With r²SCAN, we obtain for CaHfN2 in R-3m a ΔH_f of -1.8 eV atom⁻¹.
Calculations on β-Li2TiO3 in C2/c with DD-r2SCANH yield an E_g^dir − E_g (DD-r2SCANH) of 0.20 eV.
Calculations on the (110) surface of SrSnP in P4/nmm with r2SCAN+rVV10 yield a WF of 3.6 eV.
Calculations on Br|Ge2Si3|Br with 12×10¹² electrons per cm² with VASP (PBE, rigid bands) yield a bandgap Stark shift of 160 meV and a gate-stack CET of 1.52 nm.
Calculations on ZrGa2 in Imma with r²SCAN yield an atomic volume of 17 Å3/atom. When ZrGa2 (Cmmm) is measured, the volume is 17.69 Å³/atom (diffraction).
With r²SCAN, we obtain for MgZr2N3 in Immm an atomic volume of 12 Å3/atom.
Calculations on potassium trichloride in P-3c1 with r2SCAN+rVV10 yield a ΔH_f of -1.3 eV atom⁻¹.
Calculations on lithium aluminate in P63mc with r²SCAN yield a ΔH_f of -3.0 eV atom⁻¹. Measurements on LiAlO2 (P41212) find a formation enthalpy of -1190 kJ/mol (298 K, Kubaschewski's thermochemical tables).
Calculations on Si: the Si(001) surface with 1 Cl, 1 F and 2 H added, structure 8f918b with our DFT code (PBEsol) yield an energy referenced to the starting point of 0.30 eV.
Calculations on TlAlCr2O8 in C2/m with r²SCAN yield an ε_∞ of 3.71, a frequency of the lowest-lying optic mode at the zone centre of 33 cm^-1 and a highest zone-centre phonon wavenumber with the longitudinal-optical (LO) correction of 1050 cm^-1.
Calculations on Ag(100)|NiO|MgO at −0.95% strain with our DFT code (PBE) yield a Φ of 3.56 eV, an E_ord of 146 meV, a film stress of 0.427 N/m and a separation work of 0.852 J/m^2.
With our DFT code (PBEsol), we obtain for TiN: the TiN(001) surface with 1 O, 1 Si, 2 Ti and 2 H added, and 1 N removed, structure 65dc63 an energy referenced to the starting point of 0.54 eV.
With HSE, we obtain for LiGaSi2N4 in I-42m a computed band gap E_g of 4.5 eV.
With r²SCAN, we obtain for Sr6Mg7H26 in C2/m an atomic volume of 12 Å3/atom.
Calculations on 2H-molybdenum ditelluride with r2SCAN+D4 yield a crystal density of 7.51 g/cc and a decomposition energy ΔE_d (compound minus competing phases) of -79 meV atom⁻¹. Experimentally, it has a density of 7.7 g/cm³ (hexagonal, 298 K).
With r2SCAN+rVV10, we obtain for PdPbGe7As in P3m1 a ΔH_f of 0.0 eV atom⁻¹.
Calculations on +0.5%-strained Pd/Pt(111) at 400 °C with VASP (RPBE) yield an ε_d of -1.61 eV, a lowest exchange energy E_ex with the second layer of -0.05 eV, a CO adsorption energy E_ads of -1.47 eV and a M-CO stretch of top-site CO of 451 cm^-1.
With r2SCAN+D4, we obtain for GeNF in R-3m an atomic volume of 13 Å3/atom.
With r²SCAN, we obtain for clinopyroxene NaInGe2O6 a computed band gap E_g of 3.3 eV.
Calculations on the (100) facet of CuP4Se3Cl in P21/c with HSE06, with the vacuum from r2SCAN+rVV10 yield an ionization energy I from DFT-HSE06 of 5.61 eV and a HSE06 electron affinity of the most stable surface of 3.11 eV.
With r2SCAN+rVV10, we obtain for Cs2Sn2S3 in I213 a crystal density of 3.61 g/cc, a decomposition energy ΔE_d (compound minus competing phases) of 77 meV atom⁻¹ and a cohesion energy of 3.46 eV atom⁻¹.
Calculations on Au3Pd/Re/Os(0001) at 0 °C with RPBE harmonic vibrations yield a M-CO stretch of top-site CO of 369 cm^-1.
With VASP (PBE), we obtain for 3C-SiC:NV⁻ (Ge cap, strain (+1, +0.5, 0)%) a ZFS parameter D of 1571 MHz, a rhombic zero-field splitting parameter E of 44.5 MHz, a ¹³C Fermi contact term at C1 of 39.0 MHz and a dipolar part b of the ¹³C hyperfine tensor at C1 of 22.9 MHz.
Calculations on ordered BeTe0.5Se0.5 in I-42d with HSE06+D3 yield a computed direct band gap of 2.82 eV, a crystal density of 4.99 g/cc and a decomposition energy ΔE_d (compound minus competing phases) of 25 meV atom⁻¹.
With r²SCAN, we obtain for HfPd2Cu in P4/mmm a crystal density of 12.25 g/cc, a cohesion energy of 5.09 eV atom⁻¹ and a DOS at the Fermi level of 0.795 per eV per atom.
Calculations on TlNi2S2 in I4/mmm with r²SCAN yield a crystal density of 6.99 g/cc, a decomposition energy ΔE_d (compound minus competing phases) of 58 meV atom⁻¹, a cohesion energy of 3.85 eV atom⁻¹ and a DOS at the Fermi level of 0.75 per eV per atom.
Calculations on LiZnSbS4 in I-4 with r2SCAN+rVV10 yield a ΔH_f of -0.7 eV atom⁻¹.
Calculations on EuZnAsF in P4/nmm with a learned potential, on slabs that it relaxed and DFT didn't yield a ⟨γ⟩_Wulff (MLIP-relaxed slabs, not DFT-relaxed) of 0.67 J/m^2, a relative area of the predominant {hkl} family on the equilibrium crystal shape (ECS), from MLIP-optimized slabs without DFT reoptimization of 94 %, a Wulff shape flatness (MLIP-relaxed slabs, no DFT relaxation) of 1.25, an elongation of the Wulff polyhedron based on surface slabs relaxed by a machine-learned force field instead of DFT of 1 and an equilibrium morphology sphericity (slabs optimised by ML potential, not by DFT) of 0.86.
With GGA-PBEsol, we obtain for La2CuSi2 in Cmcm a ΔH_f of -0.7 eV atom⁻¹.
Calculations on the (001) facet of MgIr3B2 in I-4m2 with learned potential, on a structure that it relaxed and DFT didn't yield a ΔE_C* (MLFF energy and relaxation, not DFT-relaxed) of 3.69 eV, a CH3 adsorption energy E_ads by machine-learned force field (MLFF-optimised geometry, not re-optimised with DFT) of 0.80 eV and a C adsorption energy minus CH3 adsorption energy from a machine-learned potential (geometry optimised with that potential, not DFT) of 2.89 eV.
With r²SCAN, we obtain for ScZrV2Ge2 in P4mm a maximum on-site magnetic moment of 1.12 μ_B, a net magnetization of 0.00 T, a magnitude of the spin polarisation of the Fermi-level density of states of 0.0 % and a ferromagnetic stabilization energy relative to the lowest competing magnetic order of -27 meV per magnetic atom.
With r²SCAN, we obtain for Ta5Ni6Sn6 in P31m a ΔH_f of -0.1 eV atom⁻¹.